Simulation summary

Formula; Symmetry; System; Theory; Remark; Result; experimental value
cubic spinel zinc germanate; Fd-3m; -; r2SCAN meta-GGA; -; cell volume per atom 10.3 Å³ per atom; Zn2GeO4 (R-3): volume 13.41 Å³/atom (diffraction)
Sr9Cu2Zn4O14; C2/m; -; HSE06 hybrid DFT; -; net spin moment 0.00 μB/atom; -
TaCo2Pd; R-3m; u: 5.1, double counting: fixed, kelvin: 600; PBEsol+DMFT at 600 K with U = 5.1 eV and a fixed double counting; -; magnetic-ion character at the poorer band edge in DMFT, set to 0 if gapless or if a wide band determines the gap 0.00 %; -
K5Te3; I4/m; (231) face; r2SCAN meta-GGA; -; γ_surf 0.29 J m⁻²; -
In2GeS; I-42d; -; HSE06 hybrid DFT; -; cell volume per atom 27.9 Å³ per atom; -
Ta2ZnGa2Al3; P-4m2; -; r2SCAN meta-GGA; -; "ρ 8.72 g/cm³; energy relative to competing phases 58 meV/atom; atomisation energy per atom 4.47 eV per atom; total DOS at the Fermi energy 0.23 per eV per atom"; -
ScGa; Pm-3m; -; r2SCAN meta-GGA; -; E_form -0.63 eV per atom; -
NaAlTe2; I4/mcm; -; HSE06 with spin-orbit coupling; -; calculated E_g 1.91 eV; -
CeThN2; R-3m; no spin; r2SCAN meta-GGA; -; E_form -1.72 eV per atom; -
Zn2Si2AsP3; C2; (20-1) face; r2SCAN meta-GGA; -; γ_surf 1.02 J m⁻²; -
HfTa2C3; Immm; -; r²SCAN+DMFT at 600 K with a fixed double counting, paramagnetic; -; "DMFT gap in the paramagnetic phase 0.0 eV; DMFT mass renormalization 1.03; highest DMFT-calculated instantaneous local moment along the quantization axis 1.60 μB; maximum single-axis long-lived local moment of the paramagnetic phase from DMFT 0.06 μB"; -
potassium trichlorostannate; Pm-3m; (100) face; r²SCAN+rVV10; perhaps lowered by a distortion; γ_surf 0.02 J m⁻²; -
ScCu3Ga2; P63/mmc; -; r2SCAN meta-GGA; -; "shear modulus 55 GPa; elastic modulus (E) 143 GPa"; -
Sr3Fe2O5Br2; I4/mmm; -; r²SCAN+U+rVV10; -; E_form -2.46 eV per atom; -
Ta4NiGa; P4/nbm; (211) face, no spin; r2SCAN meta-GGA; -; γ_surf 2.64 J m⁻²; -
Mg4Rh7As6; Im-3m; -; r2SCAN meta-GGA; -; net spin moment 0.00 μB/atom; -
Sr3Nb5O15; P4/mbm; -; r2SCAN meta-GGA; -; "ρ 5.24 g/cm³; energy relative to competing phases 31 meV/atom; atomisation energy per atom 6.58 eV per atom; total DOS at the Fermi energy 0.11 per eV per atom"; -
antifluorite Na2S; Fm-3m; -; HSE06 hybrid DFT; -; calculated E_g 3.57 eV; -
Ta2MnFe3; P6_3/mmc; -; DFT (PBEsol); -; "ρ 12.98 g/cm³; energy relative to competing phases -1 meV/atom; total DOS at the Fermi energy 1.28 per eV per atom"; -
LaIn3S6; P2_1/m; -; r²SCAN+rVV10, harmonic; -; "lowest zone-centre optical mode frequency calculated with r2SCAN (negative if imaginary) 46 cm-1; highest q = 0 phonon frequency from the analytic part of the r2SCAN dynamical matrix 339 cm-1; min. cell-doubling phonon freq. (r2SCAN, imaginary as negative) 28 cm-1; largest imaginary phonon frequency (r2SCAN, given as negative, 0 if none) 0 cm-1; maximum phonon wavenumber at the r2SCAN level 341 cm-1; mean vibrational frequency from the r²SCAN functional 184 cm-1"; -
Ruddlesden-Popper strontium orthostannate; I4/mmm; -; HSE06 hybrid DFT; -; cell volume per atom 14.8 Å³ per atom; -
RbTlO2; R-3m; -; r2SCAN meta-GGA; -; cell volume per atom 16.8 Å³ per atom; -
La2Ir2O7; Fd-3m; -; r2SCAN meta-GGA; -; "ρ 8.91 g/cm³; energy relative to competing phases 19 meV/atom; atomisation energy per atom 6.01 eV per atom; total DOS at the Fermi energy 0.40 per eV per atom"; -
Mn3Os5; Cmmm; double counting: fixed, bands: pbesol, kelvin: 600; PBEsol+DMFT at 600 K with a fixed double counting; -; magnetic-ion character at the poorer band edge in DMFT, set to 0 if gapless or if a wide band determines the gap 0.00 %; -